At the EAM (force field) level, hcp Zr shows a VRH shear modulus G of 30.83 GPa, an aggregate Young's modulus Y (VRH) of 83.63 GPa, a c11 of 131.2 GPa, a c12 of 83.39 GPa, a c13 of 67.00 GPa and a c33 of 180.2 GPa. Experiment gives Zr (P63/mmc) a shear modulus of 35 GPa (hcp), a Young's modulus of 90 GPa, a C11 of 143.68 GPa (hcp, single crystal, 298 K), a C12 of 72.8 GPa (single crystal, ultrasonic), a C13 of 64.8 GPa (α, single crystal, 73 K) and a C33 of 164.8 GPa (single crystal, ultrasonic).

At the DFT (r2SCAN) level, Li (Im-3m) shows a density of states within about 0.2 eV of the Fermi energy of 0.436 states/eV per atom, a mean Fermi velocity ⟨vF⟩ of 9.322 10⁵ m/s, a Drude plasma energy ħω_p averaged over directions of 6.954 eV and a bulk resistivity × MFP, directional mean of 9.689 10⁻¹⁶ Ω m². In experiments on it, the plasma energy is 6.4 eV (Drude fit to optical data).

At the revPBE level, MoCoAgCu (I-4m2) (on the lattice of MoCoNiCu) shows a magnetic moment of 0.00 μB per atom.

At the DFT (PBEsol) level, trigonal B2NP (P3m1) ((0001) plane strained biaxially by -0.75%) shows a frequency of the lowest Γ-point optical mode (negative values denote imaginary frequencies) of 267.9 1/cm.

At the PET-OMAD-S (machine-learned potential) level, tetragonal CdZnTe2 (cadmium zinc telluride) (P-4m2) shows a VRH shear modulus G of 17.27 GPa, an aggregate Young's modulus Y (VRH) of 45.71 GPa, a c11 of 69.50 GPa, a c12 of 22.46 GPa, a c13 of 36.59 GPa and a c33 of 58.53 GPa.

According to DFT (r2SCAN), trigonal CsAu3Se2 (cesium gold selenide) (P-3m1) has a hole conductivity effective mass (directional harmonic mean) of 0.589 mₑ.

At the PET-OMAD-S (machine-learned potential) level, cubic Cu-Ir compound Cu3Ir (Pm-3m) shows a VRH shear modulus G of 64.68 GPa, an aggregate Young's modulus Y (VRH) of 174.8 GPa, a largest normal-mode wavenumber at the simulation cell's Brillouin-zone center of 239.0 1/cm, a ΔH_mix from the Fm-3m end members Ir and Cu of 125.2 meV atom⁻¹, a VRH Poisson's ratio of 0.351 and a speed of sound (longitudinal, polycrystalline) of 4.625 km s⁻¹.

At the DFT (LDA) level, rock-salt PbSe (Fm-3m) (+2.25% biaxial strain in the (001) plane) (remark: doubtful: the gap is so narrow that the bands may be inverted) shows a hole conductivity effective mass (directional harmonic mean) of 0.109 mₑ. Experimentally, unstrained PbSe (Fm-3m) has a hole mass of 0.34 m_e (weighted average).

According to DFT (LDA), tetragonal KLiTe (potassium lithium telluride) (P4/nmm) (-1% uniaxial deformation along [001]) has a strain energy per atom of 0.255 meV atom⁻¹ and a uniaxial tensile stress (negative in compression) of -0.271 GPa.

According to DFT (PBEsol), rhombohedral CdCSe3 (R-3c) (remark: doubtful: the gap is so narrow that the bands may be inverted) has an effective mass of electrons of 0.26 mₑ.

At the PET-OMAD-S (machine-learned potential) level, MgO (Fm-3m) (-1.2% biaxial strain in the (001) plane) shows a V/N of 9.2 A^3/atom. In the lab, unstrained MgO (Fm-3m) shows a volume of 9.28 Å³/atom (77 K, diffraction).

According to DFT (PBEsol), hexagonal diamond Sn (P63/mmc) has a bulk modulus B of 42 GPa. In experiments on Sn (I41/amd), the bulk modulus is 53 GPa.

At the DFT (PBEsol) level, tetragonal KNa2CuO2 (potassium sodium copper oxide) (I4mm) (remark: doubtful) shows a hole conductivity effective mass (directional harmonic mean) of 2.736 mₑ.

At the DFT (r2SCAN) level, tetragonal LaPd2Ge2 (lanthanum palladium germanide) (I4/mmm) shows a unit cell dimension a of 4.388 Å, a cell length c of 10.11 Å, a calculated density of 8.477 g/cc and an average nearest-neighbor distance of 2.689 Å. Experiment gives it a = 4.338, c = 10.063 Å (CeAl2Ga2 type).

According to PET-OMAD-S (machine-learned potential), cubic Rb2Te has a V/N of 49.9 A^3/atom.

At the PBE0 level, trigonal Sc2AlN3 (scandium aluminum nitride) (P-3m1) ((10-10) plane strained biaxially by +3%) shows a calculated minimum direct band gap of 3.634 eV.

According to HSE06@PBE, tetragonal InGaN2 (indium gallium nitride) (P-4m2) ((110) plane strained biaxially by -2%) has a calculated energy gap of 1.35 eV. As measured, In0.5Ga0.5N (alloy, wurtzite, P63mc) has a band gap of 1.75 eV (film, 295 K, optical absorption).

At the HSEsol level, zinc-blende GaAs (F-43m) (+2.25% shear deformation between [110] and [001]) shows a calculated minimum direct band gap of 1.090 eV. As measured, unstrained GaAs (sphalerite, F-43m) has a band gap of 1.43 eV (at Γ).

According to TPSS, zinc-blende InSb has a V/N of 36.0 A^3/atom. Experimentally, InSb (F-43m) has a volume of 33.98 Å³/atom (diffraction).

According to DFT (r2SCAN), Hg4Te3S (P-43m) has an E_mix (ref. HgTe and HgS, both F-43m) of 22.90 meV atom⁻¹.

At the DFT (PBEsol) level, cubic perovskite CsCdCl3 (at 0.5 GPa) (remark: without LO-TO splitting) shows a maximum zone-center phonon frequency (no LO-TO splitting) of 244 1/cm.

According to DFT (PBEsol), trigonal ScIn3N4 (scandium indium nitride) (P3m1) has a V/N of 15.1 A^3/atom.

According to PET-OMat-S (machine-learned potential), orthorhombic HfZrTi2N4 (hafnium zirconium titanium nitride) (Cmmm) has a VRH shear modulus G of 137.6 GPa, an aggregate Young's modulus Y (VRH) of 351.1 GPa, a VRH Poisson's ratio of 0.276, a speed of sound (longitudinal, polycrystalline) of 7.441 km s⁻¹, a polycrystalline transverse sound velocity of 4.142 km s⁻¹ and a Debye characteristic temperature from elastic data of 619.3 K.

At the MACE-MPA-0 (machine-learned potential) level, cubic Zn-La compound ZnLa (Pm-3m) (lattice parameters set to MgLa values) shows a bulk modulus B of 30 GPa.